First-principles data

Task: estimate the PBEsol result for GaAl2P3 [I-4m2] (at 2 GPa) (remark: without LO-TO splitting).
Answer: highest Γ-point phonon frequency 458 1/cm

Q: What does PBEsol give for IrPtSn4 [P4/mmm]?
A: The ΔE_f is -0.4 eV atom⁻¹.

Q: What does HSE06+D3(BJ) give for BiSbAlS₄Br [Cm] ((001) biaxial strain, ε = -0.8%)?
A: The calculated energy gap is 2.2 eV.

Q: What does CHGNet 0.3.0+D3(BJ) (machine-learned potential) give for Ba₅P₄ [Cmce]?
A: The average volume per atom is 32 Å^3/atom.
As measured, Ba5P4 (Pnma) has a volume of 32.10 Å³/atom (diffraction).

Q: What does PBEsol give for Ca3Sc4O9 [R-3]?
A: The lowest optical-branch frequency at the BZ center (negative for an imaginary mode) is -217.8 1/cm, the one-third of the trace of the high-frequency dielectric tensor is 4.392, the direction-averaged n(0) is 2.096 and the Δn (n_e − n_o) is 0.053.

Task: estimate the HSE06 result for NbSe [P63/mmc] (on the lattice of NbS).
Answer: density of states N(E) averaged over approximately E_F ± 0.2 eV 0.489 states/eV per atom and average v_F 6.532 10⁵ m/s

Q: What does PBEsol give for TiCrSe₂ [P-31m] (remark: doubtful)?
A: The lattice parameter a is 6.023 angstrom, the unit-cell edge length c is 6.405 angstrom, the volumetric mass density is 6.381 g/cm^3 and the avg. NN distance r_NN is 2.560 angstrom.

Task: estimate the r2SCAN+D3(BJ) result for Sn₂O₃ [C2/m].
Answer: lattice parameter a 14.58 angstrom, lattice parameter b 3.214 angstrom, unit-cell edge length c 7.920 angstrom, volumetric mass density 6.013 g/cm^3, avg. NN distance r_NN 2.072 angstrom and conventional unit cell angle β 121.8 deg

Task: estimate the evGW@r2SCAN result for CaZn₂Ga₂N₄ [Cm].
Answer: calculated smallest direct gap 2.482 eV

Task: estimate the r2SCAN result for HfPtGa [P-6m2].
Answer: density of states N(E) averaged over approximately E_F ± 0.2 eV 0.581 states/eV per atom and average v_F 4.695 10⁵ m/s

Q: What does HSE06 give for PtAu [R-3m]?
A: The density of states N(E) averaged over approximately E_F ± 0.4 eV is 0.409 states/eV per atom.

Task: estimate the GW (G₀W₀@HSE06) result for GeZr2TiO8 [Cmm2] (on the lattice of HfZr2TiO8).
Answer: calculated smallest direct gap 4.064 eV

Task: estimate the LDA result for CaBi₂HfO₆ [R3].
Answer: calculated energy gap 3.2 eV

Task: estimate the PBE0+SOC result for InAl₇As₅Sb₃ [R3m].
Answer: calculated smallest direct gap 1.688 eV

Task: estimate the HISS result for ScCuSn [P6₃mc].
Answer: average volume per atom 19 Å^3/atom

Q: What does r2SCAN+SOC give for Nb₂Ta₄Mo₃ [P-3m1]?
A: The average volume per atom is 17 Å^3/atom.

Q: What does SevenNet-0 (machine-learned potential) give for MgCuO₂ [Cmme] (uniaxially strained by +3% along [010])?
A: The lowest optical-branch frequency at the BZ center (negative for an imaginary mode) is 111.0 1/cm.

Task: estimate the PET-OMat-S+D3(BJ) (machine-learned potential) result for RbZn₄P₃ [R-3m].
Answer: average volume per atom 20 Å^3/atom
In the lab, RbZn4P3 (P4/mmm) shows a volume of 20.74 Å³/atom (200 K, diffraction).

Task: estimate the PBEsol result for ZrN [P6₃/mmc].
Answer: average volume per atom 12 Å^3/atom
Experimentally, ZrN (Fm-3m) has a volume of 11.99 Å³/atom (diffraction).

Q: What does r2SCAN give for NaCdBi [F-43m]?
A: The volumetric mass density is 6.402 g/cm^3, the avg. NN distance r_NN is 3.073 angstrom, the lattice parameter a is 7.096 angstrom and the average Bi-site bond length (8 nearest neighbors) is 3.073 angstrom.

Task: estimate the HSE06 result for MnSiO₃ [R-3] ((0001) biaxial strain, ε = +0.8%).
Answer: average volume per atom 10 Å^3/atom
Experimentally, unstrained MnSiO3 (P-1) has a volume of 11.60 Å³/atom (diffraction).

Q: What does HSE06 give for In3GaAlAs5 [Cm]?
A: The orientationally averaged effective hole mass (harmonic average) is 0.128 m₀.

Q: What does PBEsol give for RbKMgO₂ [I4mm]?
A: The C11 is 39.97 GPa, the C12 is 13.16 GPa, the C13 is 24.70 GPa, the C33 is 80.29 GPa and the C44 is -4.68 GPa.

Task: estimate the r2SCAN result for WIr₄Al₃ [P4/mmm] (keeping the WCu₄Al₃ lattice).
Answer: bulk resistivity at room temperature 6 μΩ·cm